Calculated properties

We ran r²SCAN on LiAg$_{3}$O$_{2}$ (space group No. 72) and found that its bulk elastic modulus is 80 GPa.

We ran r²SCAN on Hf$_{4}$Ni$_{3}$As$_{8}$ (space group No. 115) and found that its bulk elastic modulus is 139 GPa.

We ran r²SCAN on TaZn$_{3}$ (space group No. 221) and found that its bulk elastic modulus is 146 GPa.

We ran r2SCAN+rVV10 on CuVP$_{2}$S$_{6}$ (space group No. 1) and found that its bulk elastic modulus is 36 GPa.

We ran r²SCAN on Hf$_{2}$CoIn (space group No. 12) and found that its bulk elastic modulus is 113 GPa.

We ran r²SCAN on Rb$_{3}$(CO$_{3}$)F (space group No. 167) and found that its bulk elastic modulus is 29 GPa.

We ran r²SCAN on LaRu$_{2}$Si (space group No. 63) and found that its bulk elastic modulus is 142 GPa.

We ran r²SCAN on Li$_{2}$SnSe$_{3}$ (space group No. 9) and found that its bulk elastic modulus is 28 GPa.

When K$_{2}$Mn$_{3}$O$_{7}$ (space group No. 2) is calculated with r²SCAN, the bulk elastic modulus is 87 GPa.

When As$_{4}$Se$_{4}$ (space group No. 14) is calculated with r²SCAN, the bulk elastic modulus is 8 GPa.

We ran r2SCAN+rVV10 on Ag$_{2}$CdSiO$_{4}$ (space group No. 82) and found that its bulk elastic modulus is 109 GPa.

When Y3HfN4 (space group C2/m) is calculated with r²SCAN, the bulk elastic modulus is 194 GPa.

We ran r2SCAN+rVV10 on AgCd$_{2}$GaSe$_{4}$ (space group No. 121) and found that its bulk elastic modulus is 57 GPa.

When Fe$_{2}$Co$_{2}$Ge (space group No. 166) is calculated with r²SCAN, the bulk elastic modulus is 200 GPa.

When alpha-Bi$_{2}$O$_{3}$ (space group No. 14) is calculated with r²SCAN, the bulk elastic modulus is 55 GPa. As measured, it has a bulk modulus of 85.4 GPa (alpha, monoclinic, powder, 300 K, high-pressure synchrotron XRD).

We ran r²SCAN on Li$_{3}$V$_{2}$Sb$_{4}$ (space group No. 194) and found that its bulk elastic modulus is 59 GPa.